Computed values

crystal & symmetry & case & theory & remark & result & experiment \\
\hline
Hf3CN2 & Immm & - & DFT (PBE) & - & density of states within about 0.2 eV of the Fermi level 0.260 states/eV per atom; Drude plasma energy (mean over directions) 7.107 eV; resistivity times mean free path, ρλ (mean over directions) 9.484 10⁻¹⁶ Ω m² & - \\
MoGa & P4/mmm & at 3 GPa & DFT (PBE) & - & density of states within about 0.2 eV of the Fermi level 0.902 states/eV per atom; mean Fermi velocity 5.598 10⁵ m/s & - \\
orthorhombic HfTa₂ZrSi₄ & Pmm2 & biaxially strained by -1% in the (001) plane & r2SCAN meta-GGA & - & density of states within about 0.2 eV of the Fermi level 0.458 states/eV per atom; mean in-plane stress, positive in tension -1.606 GPa & - \\
Nb2WMo2 & C2/m & +1.2% uniaxial strain along [010] & PW91 & - & density of states within about 0.2 eV of the Fermi level 0.537 states/eV per atom & - \\
trigonal HfTi₃Al₂C₂ & P3m1 & - & r2SCAN meta-GGA & - & density of states within about 0.2 eV of the Fermi level 0.330 states/eV per atom & - \\
cubic Mn₃Ge & Pm3̄m & - & DFT (PBEsol) & - & density of states within about 0.2 eV of the Fermi level 1.101 states/eV per atom; spin polarisation near the Fermi level 62.26 %; largest spin moment on one atom 1.672 μB & Mn3Ge (P63/mmc): ordered moment = 2.5 μB (for Mn, roughly, at 100 K, by neutron diffraction, on a powder) \\
tetragonal W₂CoAl₅ & P4/mmm & - & DFT (PBE) & - & density of states within about 0.2 eV of the Fermi level 0.407 states/eV per atom; spin polarisation near the Fermi level -56.40 %; largest spin moment on one atom 1.301 μB & - \\
monoclinic ordered Sn₀.₅Ge₀.₅Se₂ & P2/m & - & PBE+D3(BJ) & doubtful & density of states within about 0.2 eV of the Fermi level 0.134 states/eV per atom & - \\
rhombohedral AgCu₂Sn & R3̄m & pressurized to 4.5 GPa & DFT (PBEsol) & - & density of states within about 0.2 eV of the Fermi level 0.219 states/eV per atom & - \\
CoAu2Cu3 & P2/m & +1% biaxial strain in the (001) plane & DFT (PBE) & - & density of states within about 0.2 eV of the Fermi level 0.618 states/eV per atom; spin polarisation near the Fermi level -52.62 %; largest spin moment on one atom 1.662 μB; energy relative to the unstrained cell 2.179 meV/atom; mean in-plane stress, positive in tension 2.562 GPa & - \\
rhombohedral ordered Hf₀.₆Zr₀.₄C & R3̄m & under uniaxial strain of -1% in the [0001] direction & DFT (PBE) & - & density of states within about 0.2 eV of the Fermi level 0.140 states/eV per atom; energy relative to the unstrained cell 1.671 meV/atom; uniaxial stress, positive in tension -4.199 GPa & - \\
tetragonal TlInBi₂ & P4/mmm & - & WC & doubtful: the k-mesh, or the interpolation on it, may be too coarse & density of states within about 0.2 eV of the Fermi level 0.498 states/eV per atom; mean Fermi velocity 6.552 10⁵ m/s & - \\
rhombohedral Hg₂PBr & R3m & lattice parameters set to Hg₂PI values & PBE+D3 & - & density of states within about 0.2 eV of the Fermi level 0.127 states/eV per atom & - \\
V2NbTa2C5 & Cm & - & DFT (PBE) & - & density of states within about 0.2 eV of the Fermi level 0.368 states/eV per atom & - \\
trigonal TiS₂ & P3̄m1 & +1.5% biaxial (0001) strain at constant perpendicular cell length & DFT (PBEsol) & doubtful & density of states within about 0.2 eV of the Fermi level 0.172 states/eV per atom & - \\
orthorhombic Ta₂WMoP₄ & Pmm2 & under uniaxial strain of +1% in the [100] direction & DFT (PBEsol) & - & density of states within about 0.2 eV of the Fermi level 0.432 states/eV per atom; energy relative to the unstrained cell 1.086 meV/atom; uniaxial stress, positive in tension 2.351 GPa & - \\
monoclinic TaPtSe₄ & P2/m & - & DFT-LDA & - & density of states within about 0.2 eV of the Fermi level 0.552 states/eV per atom & - \\
hexagonal Pd₃Ni₃GeSi₂ & P6̄ & -3% biaxial (0001) strain at constant perpendicular cell length & DFT (PBEsol) & - & density of states within about 0.2 eV of the Fermi level 0.239 states/eV per atom; energy relative to the unstrained cell 33.21 meV/atom; mean in-plane stress, positive in tension -14.96 GPa & - \\
AuCu3-type YIn3 & Pm-3m & - & DFT (PBEsol) & - & density of states within about 0.2 eV of the Fermi level 0.445 states/eV per atom & - \\
B3 HfN & - & - & optB88-vdW & - & density of states within about 0.2 eV of the Fermi level 0.323 states/eV per atom; mean Fermi velocity 7.362 10⁵ m/s & - \\
trigonal Al₃N₂As & P3m1 & - & DFT-LDA & - & density of states within about 0.2 eV of the Fermi level 0.187 states/eV per atom & - \\
trigonal NbSeTe & P3̄m1 & - & DFT-LDA & - & density of states within about 0.2 eV of the Fermi level 0.983 states/eV per atom & - \\
beta-Sn & I41/amd & - & PBE+SOC & - & density of states within about 0.2 eV of the Fermi level 0.461 states/eV per atom; mean Fermi velocity 12.66 10⁵ m/s & - \\
rhombohedral Li₂MgSnGe₂ & R3m & biaxially strained by +1.6% in the (0001) plane & optB88-vdW & - & density of states within about 0.2 eV of the Fermi level 0.171 states/eV per atom & - \\
hexagonal NbP & P6̄m2 & biaxially strained by -0.75% in the (0001) plane & MS2 & - & density of states within about 0.2 eV of the Fermi level 0.195 states/eV per atom; mean Fermi velocity 3.299 10⁵ m/s & - \\
orthorhombic Ni₄HfZrSi₄ & Cmmm & under uniaxial strain of +1% in the [010] direction & DFT (PBEsol) & - & density of states within about 0.2 eV of the Fermi level 0.557 states/eV per atom; energy relative to the unstrained cell 0.768 meV/atom; uniaxial stress, positive in tension 1.804 GPa & - \\
Ru & - & biaxially strained by +2% in the (0001) plane & DFT (PBE) & - & density of states within about 0.2 eV of the Fermi level 0.867 states/eV per atom; mean Fermi velocity 6.068 10⁵ m/s; energy relative to the unstrained cell 20.52 meV/atom; mean in-plane stress, positive in tension 11.58 GPa & - \\
orthorhombic NbZrTi₂Si₄ & Pmmm & uniaxial strain ∥ [001]: +2.4%, transverse dimensions constant & DFT (PBEsol) & - & density of states within about 0.2 eV of the Fermi level 0.541 states/eV per atom; energy relative to the unstrained cell 6.356 meV/atom; uniaxial stress, positive in tension 5.767 GPa & - \\
rhombohedral CuGaS₂ & R3̄m & biaxially strained by +1.5% in the (0001) plane & DFT-LDA & - & density of states within about 0.2 eV of the Fermi level 0.370 states/eV per atom; mean Fermi velocity 4.273 10⁵ m/s; energy relative to the unstrained cell 3.986 meV/atom; mean in-plane stress, positive in tension 2.710 GPa & - \\
VS₂ & - & two-dimensional (2D) nanosheet & revPBE & - & density of states within about 0.2 eV of the Fermi level 0.760 states/eV per atom & - \\
AgIn & P4/mmm & +3.6% biaxial strain in the (001) plane, other dimensions held & r2SCAN+D4 & - & density of states within about 0.2 eV of the Fermi level 0.350 states/eV per atom; mean Fermi velocity 11.99 10⁵ m/s; energy relative to the unstrained cell 24.50 meV/atom; mean in-plane stress, positive in tension 4.779 GPa & - \\
YCo2Ge2 & I4/mmm & - & DFT (PBEsol) & - & density of states within about 0.2 eV of the Fermi level 0.641 states/eV per atom; Drude plasma energy (mean over directions) 3.847 eV; Drude plasma energy (in the basal plane) 3.220 eV; Drude plasma energy (along c) 4.865 eV; resistivity times mean free path, ρλ (mean over directions) 13.92 10⁻¹⁶ Ω m²; resistivity times mean free path, ρλ (in the basal plane) 17.23 10⁻¹⁶ Ω m² & - \\